Computed values

According to DD-r2SCANH with spin-orbit coupling, Na2ZnSnO4 (space group P2/m) has a DD-r²SCANH direct–fundamental gap difference Eg,dir − Eg of 0.02 eV.
According to r2SCAN, hexagonal Al5IrTh3 (space group P-62m, #189) has a ΔEf of -0.63 eV/atom.
At the the Bethe-Salpeter equation (on r2SCAN's bands) level, antifluorite Na2S (space group Fm-3m) shows a Bethe-Salpeter binding energy Eb of the first singlet exciton of 0.472 eV, an E(first bright exciton) − E(S1) of 0.000 meV, an energy difference ΔE between the first non-dark singlet state and the lowest singlet state of 0.000 meV, a total oscillator strength of the lowest bright exciton of 4.58 per nm³, an oscillator strength f of the lowest-energy bright exciton, maximized over light polarization of 4.6 per nm³ and a singlet–triplet energy gap ΔEST of 79.5 meV.
According to r2SCAN, HfTi2Ga4 (space group I4/mmm) has a ΔEf of -0.53 eV/atom.
At the a learned potential, quasi-harmonic to first order, on a structure that the potential relaxed and DFT didn't level, cubic BiDyRh (space group F-43m, #216) shows an average linear thermal expansion coefficient at 300 K (machine-learning potential) of 11.5 ppm/K, an average linear CTE (300–1000 K, MLIP) of 11.7 ppm/K, an average Grüneisen parameter at 300 K from a machine-learning potential of 1.97, a thermal pressure coefficient αK_T at 300 K (MLIP) of 3.37 MPa/K, a MLIP-predicted coefficient of thermal expansion αa at 300 K of 11.5 ppm/K and a b-axis CTE at 300 K (ML potential) of 11.5 ppm/K.
According to r2SCAN, tetragonal Lu2N2Pt (space group I4/mmm, #139) has a magnetic moment per atom of 0.00 Bohr magnetons per atom.
According to r2SCAN, orthorhombic CaGe2O5 (space group Pbam, #55) has a volume per atom of 10.8 Å^3/atom. Experiment gives CaGe2O5 (P1) a volume of 11.28 Å³/atom (diffraction).
According to HSE06, rhombohedral CaI3K (space group R-3, #148) has a calculated smallest direct band-gap energy Eg,dir of 5.30 eV and a calculated band gap with SOC of 4.94 eV.
At the r2SCAN+rVV10 level, rhombohedral Nb9Pd (space group R-3m, #166) shows a solar absorption efficiency of a flat surface of 29 %, a LSPR quality factor −ε′/ε″ (λ = 633 nm) of 0.55, a reflectance at 633 nm of 69 %, a daylight transmittance at a film thickness of 10 nm of 19 %, a reflectance difference between polarizations at 633 nm of 8 points and a mean interband contribution to Im ε between 800 and 2500 nm of 78.5.
At the r2SCAN+rVV10, averaged at 300 K level, orthorhombic GeMgSr (space group Pnma, #62) shows an average hole effective mass of 0.41 m0.
According to a learned potential, quasi-harmonic to first order, on a structure that the potential relaxed and DFT didn't, hexagonal Mo2P3 (space group P6_3/mmc, #194) has an average linear thermal expansion coefficient at 300 K (machine-learning potential) of 4.9 ppm/K, an average linear CTE (300–1000 K, MLIP) of 5.6 ppm/K, an average Grüneisen parameter at 300 K from a machine-learning potential of 1.12, a thermal pressure coefficient αK_T at 300 K (MLIP) of 2.48 MPa/K, a MLIP-predicted coefficient of thermal expansion αa at 300 K of 5.6 ppm/K and a b-axis CTE at 300 K (ML potential) of 5.6 ppm/K.
At the PBEsol, quasi-harmonic to first order level, B2 YbZn (space group Pm-3m) shows an average linear thermal expansion coefficient at 300 K (PBEsol) of 16.6 ppm/K, a linear thermal expansivity α averaged from 300 K to 1000 K using the PBEsol functional of 17.4 ppm/K, a GGA-PBEsol mean Grüneisen coefficient at 300 K of 1.27 and a (∂P/∂T)_V at 300 K from PBEsol of 2.47 MPa/K.